In the lab, Bi2O2Te (I4/mmm) shows an electron mass of 0.1 m_e (nanostructure, in the basal plane, Shubnikov-de Haas oscillations). At the r²SCAN level, Bi2O2Te [I4/mmm] shows an average electron effective mass of 0.18 mₑ.